DFT results

In the lab, unstrained Sn2Pt (Fm-3m) shows a volume of 22.19 Å³/atom (diffraction).
Q: What does PBEsol give for fluorite-type Sn2Pt (biaxial ε_∥ = -1%, (111) plane)?
A: The volume per atom is 22 Å^3/atom.

Task: estimate the rVV10 result for PdPbS4 (palladium lead sulfide) [#12] (remark: without LO-TO splitting).
Answer: highest Γ-point phonon frequency 294 cm-1

Q: What does HSEsol give for MoIr intermetallic [#123] (lattice fixed to that of VIr)?
A: The DOS near E_F (about ±0.2 eV) is 0.318 states/eV per atom and the Fermi-surface average of v_F is 10.44 10⁵ m/s.

Q: What does r2SCAN give for CuZn2AlTe4 (copper zinc aluminum telluride) [#121]?
A: The lattice constant a is 6.078 angstrom, the unit-cell parameter c is 12.12 angstrom, the theoretical density is 5.429 g/cm^3 and the average nearest-neighbour interatomic distance is 2.607 angstrom.

Q: What does r2SCAN give for YInSc2Te2 (yttrium indium scandium telluride) [#99] (biaxial ε_∥ = -0.8%, (001) plane)?
A: The DOS near E_F (about ±0.2 eV) is 0.963 states/eV per atom, the E(ε) − E(0) is 1.092 meV per atom and the average in-plane stress (tensile positive) is -0.662 GPa.

Task: estimate the PET-OMAD-S (machine-learned potential) result for CsScO2 (cesium scandium oxide) [#129].
Answer: G_Hill 22.74 GPa, E_Hill 56.86 GPa, c11 92.87 GPa, c12 54.16 GPa, c13 30.15 GPa and c33 27.06 GPa

Q: What does r²SCAN+D3(BJ) give for Ba2MgS2Br2 [I4/mmm] (+2% biaxial strain in the (100) plane, other dimensions held)?
A: The calculated E_gap is 2.9 eV.

Task: estimate the HISS result for Pt3SiGe [#63].
Answer: calculated E_gap 0.0 eV

Task: estimate the TM result for Pt2AgAu5 intermetallic [#139] (-3% [110] uniaxial strain).
Answer: DOS near E_F (about ±0.2 eV) 0.405 states/eV per atom, E(ε) − E(0) 2.128 meV per atom and uniaxial normal stress (compression negative) -1.426 GPa

Task: estimate the LDA result for ZrNi2Sb (zirconium nickel antimonide) [#194].
Answer: calculated E_gap 0.0 eV

Task: estimate the N12 result for AuCuS (gold copper sulfide) [#63] (remark: without LO-TO splitting).
Answer: highest Γ-point phonon frequency 355 cm-1

Q: What does HSEsol give for BiGa2Rh4Nb4Sb [#82]?
A: The θ_D^el is 358.5 K.